PbSnTeSe (P21/m), +1.2% shear strain between [100] and [010] by PET-OMat-S (machine-learned potential) (remark: without LO-TO splitting) -> highest phonon wavenumber at q = 0 (without LO–TO splitting) 119 1/cm
orthorhombic In2Ga2P3Sb (Cmm2) by AK13 -> calculated E_g^dir 0.999 eV
rhombohedral AlVCl6 (R-3) by GGA-PBEsol -> bulk modulus B 40 GPa
tetragonal LiBa4CuC2O10 (I-42m) by HSE06 -> frequency of the lowest Γ-point optical mode (negative values denote imaginary frequencies) 44.13 1/cm
rhombohedral Sr3Lu4O9 (R32), fixed Ba3Lu4O9 cell by HSE06 -> calculated VBM–CBM gap 4.51 eV
tetragonal Na2Mg2SbP (P4/nmm), superlattice with a 2 + 2 repeat by LAK -> cell volume per atom 24.3 Å^3/atom
Ba3Sr3AsP2Br3 (Cm) by GGA-PBEsol (remark: doubtful) -> relative permittivity ε_r (electronic contribution, averaged over directions) 5.977, orientationally averaged refractive index in the long-wavelength limit 2.445
rhombohedral CaLuSeS (R3m) by r²SCAN -> calculated VBM–CBM gap 0.00 eV
monoclinic MgPb4Te2S2Se (C2/m) by HSE06 -> maximum zone-centre vibrational frequency of the computational cell 237.1 1/cm
Ga4TeS3 (P3m1), -2.25% biaxial strain in the (0001) plane by rVV10 -> cell volume per atom 23.9 Å^3/atom
monoclinic Rb2BaThS4 (P2/m) by HISS -> calculated VBM–CBM gap 3.51 eV
monoclinic SrGeNb2O8 (C2/m) by PET-OMAD-S (machine-learned potential) (remark: without LO-TO splitting) -> highest phonon wavenumber at q = 0 (without LO–TO splitting) 897 1/cm
hexagonal ZrV2C (P63/mmc) by HSE12s+SOC -> cell volume per atom 13.4 Å^3/atom
rhombohedral Cd2Mg4S5Se (R3m) by vdW-DF3-opt1 -> cell volume per atom 23.9 Å^3/atom
tetragonal Al4AsS3 (I4/mmm) by GGA-PBEsol -> elastic-constant Debye temperature T_D 428.7 K
monoclinic Cs2Al2P2S (C2/m) by PET-OMAD-S (machine-learned potential) -> formation enthalpy -0.81 eV/atom
CaCu2O3 (Cmmm) by LDA (remark: doubtful: it includes the strain energy of another functional's geometry) -> formation enthalpy -1.59 eV/atom
tetragonal Ga5As3Sb2 (I-4m2) by GGA-PBEsol -> formation enthalpy -0.21 eV/atom
orthorhombic SrZrO3 (Pnma) by GGA-PBEsol -> static k value 37.4 [lab value: static permittivity = 38 (ceramic, 293 K, at 1 MHz)]
orthorhombic MgZn3F8 (Immm) by GGA-PBEsol -> electron effective mass m* 0.46 m₀
tetragonal NaAlS2 (I-4m2) by HSE06 -> formation enthalpy -1.25 eV/atom
LiNbO3-type ZnGeO3, -2% uniaxial deformation along [11-20] by rigid-ion Morse (force field) -> cell volume per atom 9.4 Å^3/atom
rhombohedral NaRuF6 (R-3), (0001) in-plane biaxial strain of -1% by HSE06 (remark: doubtful: it relaxed to a cell whose proportions differ from the given one's by over 8%) -> magnetization M 0.38 μB/atom
tetragonal ScMo5 (P4/mmm) by r²SCAN -> e-ph resistivity at room temperature (I ∥ ab) 11.17 μΩ-cm, phonon-limited resistivity along the c axis at room temperature 30.88 μΩ-cm, EPC constant λ 0.396, electron mean free path at room temperature 7.473 nm
Hg4Se3Te (Cm) by MACE-MPA-0 (machine-learned potential) -> cell volume per atom 32.6 Å^3/atom
PdCd (Pm-3m) by r²SCAN -> cell volume per atom 17.0 Å^3/atom [lab value: PdCd (P4/mmm): volume = 16.64 Å³/atom (diffraction)]
tetragonal TiTa2Mn3 (P4/mmm) by HSE06 -> calculated VBM–CBM gap 0.00 eV
triclinic MgZn2In2Se6 (P1), (100) plane strained biaxially by +2%, remaining dimensions unchanged by GGA-PBEsol -> total energy per atom referenced to zero strain 5.468 meV atom⁻¹, mean in-plane stress (negative in compression) 1.627 GPa
rhombohedral CsLi2BiBr6 (R-3) by SevenNet-0 (machine-learned potential) -> frequency of the lowest Γ-point optical mode (negative values denote imaginary frequencies) 28.97 1/cm
orthorhombic Ba2F5 (Ibam) by SOGGA -> electronic DOS in a window of about ±0.4 eV centered on the Fermi energy 0.949 states/eV per atom
Ru2Ni2Co (Immm) by PET-OMat-S (machine-learned potential) -> cell volume per atom 12.0 Å^3/atom
cubic Sc2Zr2O7 (Fd-3m) by GGA-PBEsol -> G_H 81.81 GPa, aggregate Young's modulus Y (VRH) 212.3 GPa, elastic modulus C11 332.7 GPa, elastic modulus C12 96.30 GPa, elastic modulus C44 63.71 GPa